Simulation summary

compound, space group, system, method, remark, result, measured
rutile-type rhodium dioxide, -, -4.5% biaxial strain parallel to (110), r²SCAN, -, average DOS within approximately ±0.2 eV of the Fermi level 0.538 states/eV per atom; free-carrier plasma energy averaged over all directions 3.663 eV; direction-averaged ρλ 11.43 10⁻¹⁶ Ω m²; strain energy per atom 96.28 meV per atom; average of the two in-plane principal stresses (tension taken as positive) -36.23 GPa, -
rock-salt strontium selenide, Fm-3m, -, LDA+SOC, -, volume 28.9 Å3/atom, volume 30.23 Å³/atom (diffraction)
tetragonal SnSi5, I-4m2, -3% biaxial strain parallel to (001), LDA, -, strain energy per atom 19.26 meV per atom; average of the two in-plane principal stresses (tension taken as positive) -4.826 GPa, -
tetragonal copper mercury iodide, P-42m, -, PBEsol, without LO-TO splitting, highest optical phonon frequency at Γ 150 cm^-1, -
zinc-blende boron phosphide, -, -, HSE06, -, calculated E_g (direct) 4.393 eV, "BP (F-43m): smallest direct gap 4.25 eV (film, photo- and electroreflectance)"
15R-silicon carbide, -, -, GFN1-xTB (tight binding), -, volume 11.3 Å3/atom, SiC (P3m1): volume 10.33 Å³/atom (diffraction)
Rh, Fm-3m, -, PBEsol, -, C44 211.9 GPa; Poisson's ratio (Voigt–Reuss–Hill average) 0.254; polycrystalline longitudinal sound velocity 6.484 km s⁻¹; transverse elastic wave velocity in the polycrystal 3.724 km s⁻¹; Debye temperature from elastic wave velocities 516.7 K, "C44 184.1 GPa (single crystal, 300 K), Poisson's ratio 0.26 (fcc), longitudinal speed of sound 6 km/s, transverse speed of sound 3.64 km/s (polycrystal), Debye temperature 480 K (0 K)"
2H-LiNbS2, P63/mmc, -, PET-MAD-S 1.6 (machine-learned potential), -, "κ_l,avg (300 K) 15.65 W/m-K; κ_L perpendicular to c at 300 K 21.80 W/m-K; lattice contribution to the c-axis thermal conductivity at 300 K 3.354 W/m-K; orientation-averaged phonon thermal conductivity at 300 K for isotopically pure material 15.88 W/m-K", -